ordered In0.75Ga0.25P (space group P-43m, #215) by PET-OMat-S (machine-learned potential) => K0 62 GPa
ordered Ta0.5Nb0.5As0.5P0.5 (space group Cm, #8) by SevenNet-l3i5 (machine-learned potential) => K0 182 GPa
Ca3Ag3P2Sb (space group P-6) by PET-OMat-S (machine-learned potential) => K0 58 GPa
N4Sn3 (space group P63, #173) by PET-OMAD-S (machine-learned potential) => K0 110 GPa; vs experiment: N4Sn3 (Fd-3m): bulk modulus 158 GPa (powder, high-pressure X-ray diffraction in argon)